Calculated properties

Calculations on a free-standing 2D crystal of trigonal VSe2 [P-3m1] (2 layers) with DFT-LDA yield a density of states within about 0.2 eV of the Fermi level of 0.773 states/eV per atom and a largest spin moment on one atom of 0.000 μB.

With MS2, we obtain for hexagonal RbC8 [P6/mmm] (remark: doubtful) a density of states within about 0.4 eV of the Fermi level of 0.205 states/eV per atom.

Calculations on ZnSe(110) surface (9.8 Å film) with DFT-LDA yield an ionization energy of 5.8 eV. As measured, it has an ionisation energy of 6.82 eV ((110) face).

Calculations on a (010)-oriented film of FeCoNi (about 9 Å thick (on the ordered crystal's own axes)) with DFT (PBEsol) yield a density of states within about 0.2 eV of the Fermi level of 1.175 states/eV per atom, a spin polarisation near the Fermi level of -68.47 % and a largest spin moment on one atom of 2.805 μB.

Calculations on rhombohedral ZnSiN2(11-20) surface [R3m] (4.6 Å film) with DFT (PBEsol) yield a surface energy of 1.6 J/m2.

With DFT (PBEsol), we obtain for C11b Cr2Al [I4/mmm] a density of states within about 0.2 eV of the Fermi level of 0.853 states/eV per atom and a mean Fermi velocity of 2.746 10⁵ m/s.

Calculations on a (11-20)-oriented film of TaNbSi (about 8 Å thick, with Ge for the outermost Si) with DFT (PBE) yield a work function of 4.2 eV.

With RPBE, we obtain for orthorhombic YNiO3 perovskite a net magnetic moment of 0.2 μB/atom.

Calculations on a neutral Be-on-Mg antisite in MgBe2As2 [P-3m1] (45-atom cell) with r2SCAN meta-GGA yield a mean outward shift of the defect site's first shell of neighbours of -0.017 Å and a largest shift of a host atom of 0.121 Å.

With optB88-vdW, we obtain for As incorporated on the Se sublattice (next to 1 Mo and 2 Ta) in a sheet of TaMoSe4 (1 in 24) a density of states within about 0.4 eV of the Fermi level of 0.518 states/eV per atom.

With PET-MAD-S 1.6 (machine-learned potential), we obtain for monoclinic SnGe2N4 [Pm] a volume of 14 Å³/atom.

With DFT-LDA, we obtain for hexagonal ScAu3(0001) surface [P63/mmc] (7.2 Å film) a calculated band gap of 0.0 eV.

With DFT (PBE), we obtain for Se substituting for As in Ca2Y2CAs2 [P-6m2] (12.5% Se) (remark: doubtful) a density of states within about 0.4 eV of the Fermi level of 0.245 states/eV per atom.

Calculations on trigonal NbMo3C2N2 [P3m1] with r2SCAN meta-GGA yield a lattice constant a of 2.902 Å and a lattice constant c of 11.45 Å.

With r2SCAN meta-GGA, we obtain for monoclinic TiMo2S4 [C2/m] a volume of 17 Å³/atom.

With DFT (PBEsol), we obtain for monoclinic Sc2Zn2InGaO8 [Cm] a calculated band gap of 1.8 eV.